Formula	Symmetry	Case	Method	Remark	Result	lab value
Zr2PbP	P63/mmc	-0.5% (10-10) biaxial strain	r²SCAN	-	c-axis length 14.54 angstrom; theoretical density 8.011 g/cm3; mean nearest-neighbour distance 2.697 angstrom; shortest bond length from Pb to its first coordination sphere 3.100 angstrom; longest Pb–neighbour distance in the first coordination sphere 3.101 angstrom; lattice strain Δd/d0 of the (10-10) planes 0.768 %	-
ordered Hf0.5Zr0.5Si	P4/mmm	+1% uniaxial strain parallel to [100]	r²SCAN	-	c-axis length 5.367 angstrom; theoretical density 6.968 g/cm3; mean nearest-neighbour distance 2.683 angstrom; shortest bond length from Hf to its first coordination sphere 2.683 angstrom; longest Hf–neighbour distance in the first coordination sphere 2.690 angstrom; mean lateral strain ε_lat -0.373 %	-
ordered Ge0.5Si0.5O2	P-421m	-1.6% (100) biaxial strain	PBEsol	-	c-axis length 5.491 angstrom; theoretical density 5.372 g/cm3; mean nearest-neighbour distance 1.780 angstrom; shortest bond length from O to its first coordination sphere 1.763 angstrom; longest O–neighbour distance in the first coordination sphere 1.892 angstrom; lattice strain Δd/d0 of the (100) planes 1.683 %	-
C14 TaCo2	P63/mmc	+3.6% biaxial strain in the (10-10) plane	r²SCAN	-	c-axis length 7.984 angstrom; theoretical density 12.82 g/cm3; mean nearest-neighbour distance 2.462 angstrom; shortest bond length from Co to its first coordination sphere 2.321 angstrom; longest Co–neighbour distance in the first coordination sphere 2.453 angstrom; lattice strain Δd/d0 of the (10-10) planes -2.637 %	unstrained TaCo2 (α, MgZn2 type, P63/mmc): a = 4.797, c = 7.827 Å (X-ray diffraction), density 12.73 g/cm³ (X-ray density, X-ray diffraction)
BaPd2Ga	R-3m	-1.5% (0001) biaxial strain	r²SCAN	doubtful	c-axis length 17.00 angstrom; shortest bond length from Ba to its first coordination sphere 3.371 angstrom	-
Sr2CuWO6	I4/m	+0.75% (100) biaxial strain	r²SCAN	-	c-axis length 8.669 angstrom; theoretical density 6.829 g/cm3; mean nearest-neighbour distance 2.074 angstrom; shortest bond length from Sr to its first coordination sphere 2.648 angstrom; longest Sr–neighbour distance in the first coordination sphere 2.724 angstrom; lattice strain Δd/d0 of the (100) planes -0.538 %	unstrained Sr2CuWO6 (I4/m): a = 5.429, c = 8.417 Å (powder XRD)
Ti2Ta5	I4/mmm	-2.4% (100) biaxial strain	r²SCAN	-	c-axis length 22.23 angstrom; theoretical density 13.50 g/cm3; mean nearest-neighbour distance 2.829 angstrom; shortest bond length from Ti to its first coordination sphere 2.812 angstrom; longest Ti–neighbour distance in the first coordination sphere 3.423 angstrom; lattice strain Δd/d0 of the (100) planes 3.301 %	-
PdTe2	P-3m1	-1.5% (10-10) biaxial strain	r²SCAN	-	c-axis length 5.180 angstrom; theoretical density 8.119 g/cm3; mean nearest-neighbour distance 2.703 angstrom; shortest bond length from Pd to its first coordination sphere 2.703 angstrom; longest Pd–neighbour distance in the first coordination sphere 2.725 angstrom; lattice strain Δd/d0 of the (10-10) planes 1.251 %	unstrained PdTe2 (Cd(OH)2 (C6) type, P-3m1): density 8.33 g/cm³ (single crystal, pycnometry); unstrained PdTe2 (Cd(OH)2 type, P-3m1): a = 4.037, c = 5.126 Å (293 K, X-ray powder diffraction)
Hf2Si	I4/mcm	-3% uniaxial strain parallel to [100]	r²SCAN	-	c-axis length 5.205 angstrom; theoretical density 11.72 g/cm3; mean nearest-neighbour distance 2.704 angstrom; shortest bond length from Si to its first coordination sphere 2.602 angstrom; longest Si–neighbour distance in the first coordination sphere 2.781 angstrom; mean lateral strain ε_lat 0.751 %	unstrained Hf2Si (I4/mcm): density 11.685 g/cm³ (X-ray); unstrained Hf2Si (tetragonal, I4/mcm): a = 6.48, c = 5.21 Å
Pt3Cu4	R3m	+3% (10-10) biaxial strain	r²SCAN	-	c-axis length 46.05 angstrom; theoretical density 14.32 g/cm3; mean nearest-neighbour distance 2.625 angstrom; shortest bond length from Pt to its first coordination sphere 2.669 angstrom; longest Pt–neighbour distance in the first coordination sphere 2.977 angstrom; lattice strain Δd/d0 of the (10-10) planes -2.306 %	-
Fe4AlSi3	P4/mmm	-2.4% biaxial strain in the (100) plane	r²SCAN	-	c-axis length 5.373 angstrom; theoretical density 6.917 g/cm3; mean nearest-neighbour distance 2.314 angstrom; shortest bond length from Al to its first coordination sphere 2.346 angstrom; longest Al–neighbour distance in the first coordination sphere 2.403 angstrom; lattice strain Δd/d0 of the (100) planes 1.482 %	-
Hg3PbS2Se2	Cmm2	-	r²SCAN	doubtful: two programs disagree under PBEsol	c-axis length 5.510 angstrom	-
ZnN2	C2/m	-	r²SCAN	doubtful	c-axis length 6.222 angstrom	-
Co2AlSn2	P-3m1	+2% biaxial strain in the (10-10) plane	r²SCAN	-	c-axis length 5.332 angstrom; theoretical density 7.831 g/cm3; mean nearest-neighbour distance 2.530 angstrom; shortest bond length from Sn to its first coordination sphere 2.576 angstrom; longest Sn–neighbour distance in the first coordination sphere 3.032 angstrom; lattice strain Δd/d0 of the (10-10) planes -1.482 %	-
NiCuAl4	P3m1	-3% biaxial strain in the (10-10) plane	r²SCAN	-	c-axis length 12.04 angstrom; theoretical density 4.773 g/cm3; mean nearest-neighbour distance 2.494 angstrom; shortest bond length from Ni to its first coordination sphere 2.411 angstrom; longest Ni–neighbour distance in the first coordination sphere 2.814 angstrom; lattice strain Δd/d0 of the (10-10) planes 2.843 %	-
FePdS2	P-6m2	at p = 8 GPa	PBEsol	doubtful	c-axis length 7.209 angstrom	-
UFeAs2	P4/nmm	+1% uniaxial strain along [100]	PBEsol	-	c-axis length 8.574 angstrom; theoretical density 11.07 g/cm3; mean nearest-neighbour distance 2.601 angstrom; shortest bond length from As to its first coordination sphere 2.385 angstrom; longest As–neighbour distance in the first coordination sphere 2.966 angstrom; mean lateral strain ε_lat -0.339 %	-
Sr4WSnO8	P4/mmm	+4.5% uniaxial strain parallel to [100]	r²SCAN	-	c-axis length 12.63 angstrom; theoretical density 6.225 g/cm3; mean nearest-neighbour distance 2.141 angstrom; shortest bond length from W to its first coordination sphere 1.983 angstrom; longest W–neighbour distance in the first coordination sphere 2.080 angstrom; mean lateral strain ε_lat -0.925 %	-
A-type Tb2O3	-	+2% (0001) biaxial strain	PBEsol	doubtful: the cells may be in different spin or electronic states, so their differences needn't come from the stated change	c-axis length 5.660 angstrom; theoretical density 8.852 g/cm3; mean nearest-neighbour distance 2.305 angstrom; longest Tb–neighbour distance in the first coordination sphere 2.575 angstrom; lattice strain Δd/d0 of the (0001) planes -1.830 %	unstrained Tb2O3 (Ia-3): density 7.91 g/cm³
Föppl-structure LiO	-	-4.5% (10-10) biaxial strain	HSE06	-	c-axis length 7.268 angstrom; theoretical density 2.551 g/cm3; mean nearest-neighbour distance 1.735 angstrom; shortest bond length from Li to its first coordination sphere 1.919 angstrom; longest Li–neighbour distance in the first coordination sphere 2.160 angstrom; lattice strain Δd/d0 of the (10-10) planes 2.090 %	unstrained LiO (P63/mmc): a = 3.142, c = 7.65 Å (experimental geometry quoted from Föppl), density 2.31 g/cm³
PuRh2Si2	I4/mmm	+1% (100) biaxial strain	PBEsol	not the ground state	c-axis length 10.16 angstrom; theoretical density 10.38 g/cm3; mean nearest-neighbour distance 2.517 angstrom; shortest bond length from Si to its first coordination sphere 2.376 angstrom; longest Si–neighbour distance in the first coordination sphere 2.466 angstrom; lattice strain Δd/d0 of the (100) planes -0.891 %	-
Sc2FeCo3	R-3m	-1.6% (0001) biaxial strain	PBEsol	doubtful	c-axis length 11.54 angstrom; lattice strain Δd/d0 of the (0001) planes 1.142 %	-
MnFeGe2	P4/mmm	-0.75% (100) biaxial strain	PBEsol	-	c-axis length 5.717 angstrom; theoretical density 8.975 g/cm3; mean nearest-neighbour distance 2.486 angstrom; shortest bond length from Mn to its first coordination sphere 2.489 angstrom; longest Mn–neighbour distance in the first coordination sphere 2.489 angstrom; lattice strain Δd/d0 of the (100) planes 0.666 %	-
MgScAl6	P4/mmm	-1% (001) biaxial strain	r²SCAN	doubtful: the k-mesh, or the interpolation on it, may be too coarse	c-axis length 4.113 angstrom; shortest bond length from Mg to its first coordination sphere 2.868 angstrom; longest Mg–neighbour distance in the first coordination sphere 2.882 angstrom	-
Ti2Ag	I4/mmm	+1.5% uniaxial strain parallel to [100]	r²SCAN	-	c-axis length 11.68 angstrom; theoretical density 6.564 g/cm3; mean nearest-neighbour distance 2.829 angstrom; shortest bond length from Ag to its first coordination sphere 2.899 angstrom; longest Ag–neighbour distance in the first coordination sphere 2.986 angstrom; mean lateral strain ε_lat -0.484 %	unstrained Ti2Ag (MoSi2 type (C11b), I4/mmm): c = 11.85 Å
Mg2SnS4	I-42m	+2.4% biaxial strain in the (100) plane	HSE06	-	c-axis length 10.77 angstrom; theoretical density 2.699 g/cm3; mean nearest-neighbour distance 2.417 angstrom; shortest bond length from S to its first coordination sphere 2.397 angstrom; longest S–neighbour distance in the first coordination sphere 2.467 angstrom; lattice strain Δd/d0 of the (100) planes -3.010 %	unstrained Mg2SnS4 (orthorhombic, Pnma): density 3.237 g/cm³ (single crystal, calculated from X-ray cell)
C4H5BrN2O	P-1	-	r2SCAN+D3(BJ)	doubtful: two programs disagree under rVV10	c-axis length 7.296 angstrom	-
UCoP2	P4/nmm	+3% uniaxial strain along [001]	PBEsol	doubtful	c-axis length 9.353 angstrom	-
InGeP	P63mc	-4.5% (11-20) biaxial strain	PBEsol	doubtful	c-axis length 10.42 angstrom; longest In–neighbour distance in the first coordination sphere 3.131 angstrom	-
cinnabar (HgS)	P3221	-	HSE06+D3	-	c-axis length 9.617 angstrom; theoretical density 7.604 g/cm3; mean nearest-neighbour distance 2.366 angstrom; shortest bond length from Hg to its first coordination sphere 2.366 angstrom; longest Hg–neighbour distance in the first coordination sphere 2.366 angstrom	a = 4.149, c = 9.495 Å (α, cinnabar), density 8.09 g/cm³ (vermilion)
dimorphite (As4S3)	Pnma	-1% biaxial strain in the (001) plane	HSE06+D3	doubtful: the cell may not be fully relaxed	c-axis length 10.63 angstrom; theoretical density 3.309 g/cm3; lattice strain Δd/d0 of the (001) planes 0.531 %	As4S3 (Pnma): a = 9.12, b = 7.99, c = 10.1 Å (diffraction, on the paper's own axes); unstrained As4S3 (dimorphite II, Pnma): density 3.6 g/cm³
KBa2O6I	R-3	+0.8% uniaxial strain parallel to [11-20]	HSE06	doubtful: the cells may differ in a second way, such as a distortion that only some of them made, so their differences needn't come from the stated change	c-axis length 14.70 angstrom; shortest bond length from Ba to its first coordination sphere 2.704 angstrom; longest Ba–neighbour distance in the first coordination sphere 3.428 angstrom; mean lateral strain ε_lat -0.309 %	-